First-principles data

trigonal CaZn2P2 in P-3m1, #164 ((10-10)-plane biaxial strain: +3%) was studied in PBEsol, where its volume per atom equals 19 A^3/atom. When unstrained CaZn2P2 (P-3m1) is measured, the volume is 19.31 Å³/atom (diffraction).

Within rigid-ion Morse (force field), rhombohedral ScAl3O6 in R32, #155 (ordered R32 structure with 50% unlike-atom pairs) is found to have a compression modulus of 254 GPa.

tetragonal aluminum tantalate (AlTaO4) in P-4m2, #115 was studied in PET-OMat-S+D3(BJ) (machine-learned potential), where its volume per atom equals 10 A^3/atom. Experiment gives AlTaO4 (C2/m) a volume of 11.73 Å³/atom (diffraction).

Within r2SCAN, D022 vanadium trialuminide in I4/mmm, #139 is found to have a ⟨vF⟩ of 2.275 10⁵ m/s.

Within PBE+D3(BJ), monoclinic HfPtS2Se2 in Pm, #6 (+2.25% shear deformation between [010] and [100]) is found to have a lowest zone-center optical phonon frequency (negative if imaginary) of 75.00 1/cm.

anti-CdCl2-type cesium oxide ((0001)-plane biaxial strain: -1.2%) was studied in MACE-MPA-0 (machine-learned potential), where its total energy per atom referenced to zero strain equals 0.423 meV atom⁻¹ and its mean biaxial stress (tension positive) equals -0.342 GPa.

Within PBE, trigonal TiGeCSi in P3m1, #156 is found to have a N(E) within ~0.2 eV of EF of 0.133 states/eV per atom.

Within PBE, LiNbO3 in C2/m (-2.25% biaxial strain in the (010) plane, other dimensions held) is found to have a mean nearest-neighbor separation of 1.959 Å, a shortest O nearest-neighbour distance of 1.938 Å and a longest O–X distance (X = first-shell neighbor) of 2.077 Å.

monoclinic CoPtCu2 in P2/m, #10 (using the CoPtNi2 cell parameters) was studied in WC, where its N(E) within ~0.2 eV of EF equals 0.979 states/eV per atom, its ⟨vF⟩ equals 2.875 10⁵ m/s, its spin polarization around the Fermi energy equals -55.87 % and its maximum spin magnetic moment on a single atom equals 1.572 μB.

Within PBEsol, tetragonal CdHgS2 in P-4m2, #115 (ε_[110] = +1%, uniaxial) is found to have a total energy per atom referenced to zero strain of 0.173 meV atom⁻¹ and a uniaxial stress σ (positive in tension) of 0.269 GPa.

HfMoN in P3m1 was studied in PBEsol, where its formation energy per atom equals -0.9 eV per atom.

Within r2SCAN, trigonal GaAlAs2 in P3m1, #156 (biaxially strained by +3.6% in the (0001) plane, cell otherwise fixed) is found to have a total energy per atom referenced to zero strain of 31.62 meV atom⁻¹, a mean biaxial stress (tension positive) of 5.765 GPa and a harmonic average of the effective mass of holes over crystal directions of 0.221 m₀.

Within LDA, CdMgSeTe in P4/mmm is found to have a N(E) within ~0.2 eV of EF of 0.162 states/eV per atom and a ⟨vF⟩ of 5.855 10⁵ m/s.

tetragonal SrCaSn2O6 in P4/mmm, #123 was studied in rigid-ion Morse (force field), where its compression modulus equals 157 GPa.

Within PBEsol, ZnGa2Se4 in Ama2 (+1% biaxial strain in the (001) plane, other dimensions held) is found to have a total energy per atom referenced to zero strain of 0.886 meV atom⁻¹ and a mean biaxial stress (tension positive) of 0.875 GPa.

Fe3Ni2 in C2/m (+2.4% biaxial strain in the (100) plane) was studied in CHGNet 0.3.0 (machine-learned potential), where its volume per atom equals 12 A^3/atom.

Within PBEsol, tetragonal Ga4AlAs5 in I-4, #82 is found to have a conduction-band effective mass of 0.04 m₀.

orthorhombic Li4AuNiO5 in Cmcm, #63 was studied in PBE+U, where its lattice parameter along the a axis equals 9.219 Å, its unit-cell edge length b equals 4.940 Å and its c lattice constant equals 10.10 Å.

orthorhombic Ba2TiSnO6 in Pmm2, #25 ((001)-plane biaxial strain: +1.5%) was studied in rigid-ion Morse (force field) (remark: doubtful), where its total energy per atom referenced to zero strain equals 4.702 meV atom⁻¹ and its mean biaxial stress (tension positive) equals 3.643 GPa.

A free-standing 2D crystal of titanium diselenide (TiSe2) (using the TiS2 cell parameters) was studied in MS2, where its calculated min. direct gap equals 0.523 eV.

Within PBEsol, Fe in Fm-3m (remark: doubtful) is found to have a lattice parameter along the a axis of 3.403 Å, a ρ of 9.415 g/cm3 and a mean nearest-neighbor separation of 2.406 Å. As measured, Fe (Fm-3m) has a = 3.577 Å (nanostructure). As measured, Fe (α, bcc, Im-3m) has a density of 7.87 g/cm³ (298 K).

Within HSE06@PBE, trigonal MgCd5O6 in P31m, #157 is found to have a calculated min. direct gap of 1.498 eV.

β-gallium selenide in P6_3/mmc, #194 (+2.25% shear deformation between [1-100] and [0001]) was studied in SCAN, where its harmonic average of the effective mass of holes over crystal directions equals 0.262 m₀. As measured, unstrained GaSe (hexagonal, P63/mmc) has a hole mass of 0.2 m_e (along c).

Within PET-OMat-S+D3(BJ) (machine-learned potential), cubic TiPtSi in F-43m, #216 is found to have a volume per atom of 17 A^3/atom.